DFT results

- cubic Al1 Ca1 Ir1 Zr1 [F-43m, no. 216]: MACE-MPA-0 (machine-learned potential) bulk modulus 147 GPa
- tetragonal Bi1 Br2 Ca3 Cl1 [P4/mmm, no. 123]: r²SCAN formation energy -2.0 eV per atom
- VCo4Ga3 [Cmmm], Cmmm order with 42% unlike pairs: r2SCAN+rVV10 calculated band gap 0.0 eV
- cubic Au1 Cu1 Hf1 In1 [F-43m, no. 216]: HSE density of states within about 0.2 eV of the Fermi level 0.279 states/eV per atom
- orthorhombic Ca2 Cu2 Mg1 [Immm, no. 71]: PET-OMat-S (machine-learned potential) bulk modulus 40 GPa
- Mg2MnSe3 [Imm2], at 4 GPa: DFT-LDA magnetic moment 0.8 μB per atom
- trigonal Mo1 Nb1 S4 [P-3m1, no. 164], keeping the NbMoSe4 lattice: r2SCAN+rVV10 density of states within about 0.4 eV of the Fermi level 0.384 states/eV per atom
- Ni: MEAM (force field) bulk modulus 188 GPa; vs measured: bulk modulus 187.6 GPa (0 K)
- hexagonal Se1 Ti1 [P6_3/mmc, no. 194], keeping the TiPo lattice: HSE lowest optical phonon at the zone centre (negative if imaginary) 57.17 cm⁻¹
- hexagonal Ga2 Hf6 Ni1 [P-62m, no. 189]: r²SCAN density of states within about 0.2 eV of the Fermi level 0.927 states/eV per atom
- As2SSe2 [R-3m], -1.2% uniaxial strain along [11-20]: PET-OMat-S+D3(BJ) (machine-learned potential) energy relative to the unstrained cell 0.824 meV/atom, uniaxial stress, positive in tension -1.002 GPa
- 1T-TaS2, +2% axial strain in the [11-20] direction: DFT-LDA calculated band gap 0.0 eV
- SrCuCrS3 [P21/m], spins up-down-up-down: vdW-DF2 largest spin moment on one atom 2.842 μB, energy relative to the parallel start 9.265 meV per Cr atom
- trigonal Pb2 Sr1 Te3 [P-3m1, no. 164]: HSE lattice constant a 4.658 Å, lattice constant c 11.40 Å, density 6.860 g/cm³, mean distance to the nearest neighbour 3.283 Å
- tetragonal C1 S2 [P4_2/mnm, no. 136], at 2 GPa: HSE06+BSE binding energy of the lowest direct exciton 1.609 eV, energy of the lowest bright exciton 2.055 eV
- monoclinic Si4 Ti1 W1 Zr2 [Pm, no. 6]: MACE-MPA-0 (machine-learned potential) lowest optical phonon at the zone centre (negative if imaginary) 93.93 cm⁻¹
- tetragonal Al4 As2 N1 P1 [P-4m2, no. 115]: DFT-LDA volume 18 Å³ per atom
- tetragonal Al2 Ca3 O6 [I4/mmm, no. 139]: LAK (remark: doubtful: it includes the strain energy of another functional's geometry) formation energy -3.3 eV per atom; vs measured: Al2 Ca3 O6 (Pa-3): formation enthalpy -3.3509 eV/atom (298 K)
- beta-O [R-3m, no. 166], at 1 GPa: TASK magnetic moment 1.0 μB per atom
- cubic Cs2 I6 Ru1 [Fm-3m, no. 225]: r²SCAN density 4.917 g/cm³, mean distance to the nearest neighbour 3.018 Å, lattice constant a 11.51 Å, mean distance from the Cs site to its 12 nearest neighbours 4.072 Å
- cubic Ge1 Ni1 [Pm-3m, no. 221]: GGA-PBEsol transverse speed of sound in a polycrystal 1.381 km/s, elastic Debye temperature 201.5 K
- S2 Zr1, 2D sheet: MS2 ionization energy 6.8 eV
- Ga4N2PSb [R3m]: r2SCAN+rVV10 formation energy -0.2 eV per atom
- monoclinic Cu3 Pd4 Sn2 [C2/m, no. 12], (100)-plane biaxial strain: -2%: r2SCAN+D3(BJ)-ATM volume 15 Å³ per atom